At the DFT-PBEsol level, a neutral Zn vacancy (site 1 of 2) in MgZnO2 (space group C2/m) (24-atom cell) shows a total magnetic moment per cell of 1.949 Bohr magnetons and a largest atomic spin magnetic moment of 0.188 Bohr magnetons.
At the DFT-PBE level, a neutral nitrogen vacancy defect (Vac_N) (site 1 of 4) in Ti5Nb2N7 (space group C2/m) (supercell of 42 atoms) shows a mean outward NN displacement Δr around the defect of 0.062 angstrom and a maximum host-atom displacement of 0.082 angstrom.
At the DFT-PBE level, ZnNi2O4 (space group Fd-3m) shows a crystal density of 5.772 g/cm³, a mean distance to the closest neighbouring atom of 1.968 angstrom, a unit-cell parameter a of 8.281 angstrom and a Zn–neighbour distance averaged over the 4 closest atoms of 1.988 angstrom.
At the DFT (LDA) level, a CuPt-ordered In2SbAs(11-20) slab (6.7 Å slab) shows a calculated energy band gap of 0.19 eV. When InAs0.50Sb0.50 (alloy, zinc blende, F-43m) is measured, the band gap is 0.11 eV (film, 5 K, magneto-infrared transmission).
According to DFT-r2SCAN, a neutral lanthanum vacancy defect (Vac_La) in LaCo2C2 (space group I4/mmm) (supercell of 25 atoms) has a density of electronic states g(E) within roughly 0.4 eV on either side of the Fermi level of 0.337 states/eV per atom.
According to PBE0@PBE, a Pb5S4Se(010) slab (space group C2/m) (4.3 Å slab) has an ionization potential of 5.72 eV.
At the DFT-r2SCAN level, InGaSeTe (space group P3m1) shows a calculated energy band gap of 0.75 eV.
At the r2SCAN+D3(BJ) level, TiSnS2Se2 (space group Cm) shows a ΔE_f of -0.90 eV per atom.
At the PET-OMAD-S (machine-learned potential) level, WSiC2 (space group P3m1) (remark: without LO-TO splitting) shows an ω_max(Γ) of 781 cm⁻¹.
According to HSE06@PBE, a (110) film of HgS (about 10 Å thick, with Se for the outermost S) has a calculated minimum direct energy gap of 1.191 eV.
At the revTPSS level, HfZr7C2N6 (space group Pm) (remark: doubtful: it includes the strain energy of another functional's geometry) shows a ΔE_f of -1.69 eV per atom.
According to DFT-PBEsol, a Hf2ZrC3(001) slab (space group Immm) (19.6 Å slab) has a γ_surf of 3.90 J m⁻².
At the DFT-PBEsol level, Ta2GaC MAX phase shows a unit-cell parameter a of 3.093 angstrom, a lattice parameter c of 13.48 angstrom, a crystal density of 13.19 g/cm³, a mean distance to the closest neighbouring atom of 2.322 angstrom and a minimum atomic pair distance r_min of 2.165 angstrom. As measured, it has a = 3.1, c = 13.57 Å (MAX phase) and a density of 13.05 g/cm³ (theoretical density from lattice parameters).
At the r2SCAN+D3(BJ) level, a two-dimensional crystal of HfS3 (space group P21/m) (2-layer-thick film) shows an ionization potential of 6.20 eV.
At the DFT-r2SCAN level, a LaCuSb2(100) slab (space group P4/nmm) (8.8 Å slab) shows a vacuum work function of 3.79 eV.
At the vdW-DF2 level, a two-dimensional crystal of CrBr3 shows an ionization potential of 6.30 eV.